Computed values

Formula  Space group  Case  Theory  Remark  Result
YPd6Hg5 (010) surface  Cmmm, orthorhombic  -  r²SCAN  on (010), S next to Hg and Pd, H to Pd  E_ads(dissociated H2S, adjacent fragments, r2SCAN) -0.47 eV
Sc2O  I41/amd, tetragonal  -  r²SCAN  -  elongation of the crystal's equilibrium form 1; flatness of the crystal's equilibrium form 1.067; percentage of total facet area from the dominant form in the equilibrium morphology 33 %; surface energy weighted by Wulff facet area fractions 1.36 J/m^2; formation energy of a 5-nanometer particle -1.971 eV per atom; sphericity (Wulff construction) 0.92
BiScO3  C2/c, monoclinic  start: r²SCAN  GW (G0W0@r²SCAN)  -  calculated bandgap 4.24 eV
LiGeSbO5  Cc  -  r²SCAN+rVV10  -  net spin moment 0.00 Bohr magnetons per atom
Mo2Be3B2 (11-2) surface  C2/m, monoclinic  -  r²SCAN  -  surface energy γ 2.57 J/m^2
Zn2TaN3  Pmc21, orthorhombic  -  derived from HSE06, and from the study of self-trapping (r²SCAN+rVV10, with the carrier's self-interaction removed), with any spin-orbit correction  -  calculated E_g (incl. any SOC shift) − STH level depth 1.50 eV
Cs2CrH5  P4/mmm, tetragonal  -  HSE06  -  calculated E_g (direct) 3.58 eV
ZnGeO3 ilmenite  -  pH: 7  a Pourbaix diagram (r²SCAN, with tabulated energies of ions and oxides)  -  Pourbaix decomposition energy at pH 7 and 1.23 V 0.04 eV per atom; atomic fraction lost to dissolution or gas evolution at pH 7 and 1.23 V (excluding O and H) 100 %; volume ratio of oxygen-containing solid products to the parent phase at pH 7 and 1.23 V 0.0
MgAl2SiN4 (010) surface  Pmn21, orthorhombic  -  the study of adsorption in HSE06 (starting from r²SCAN+rVV10's structures)  -  HSE06 ΔE_ads(O) 1.60 eV; HSE06 ΔE_ads(S) -0.46 eV; ΔΔE_ads(O − S) from HSE06 hybrid DFT 2.057 eV
Hg5Te4S  P3m1  -  r²SCAN+rVV10  -  ΔE_f -0.14 eV per atom
Er4PSe3  Cmmm  -  r²SCAN  -  mass per unit volume 8.56 g/cm³; E_compound − E_competing phases -1 meV/atom; DOS at the Fermi level 0.35 per eV per atom
SrCu2Al9  I41/amd  (100) surface  r²SCAN  -  surface energy γ 0.87 J/m^2
HfTaN  P4/nmm, tetragonal  spin-unpolarized  r²SCAN  -  mass per unit volume 14.69 g/cm³; energy of cohesion 7.60 eV per atom; DOS at the Fermi level 0.444 per eV per atom
Cu2HgSnTe3Se  Cm, monoclinic  -  r²SCAN+rVV10  -  ΔE_f -0.20 eV per atom
Ca5Au3  I4/mcm, tetragonal  -  r²SCAN  -  bulk modulus K 42 GPa
Nb2PdSn  Immm, orthorhombic  -  r²SCAN+rVV10  -  bulk modulus K 179 GPa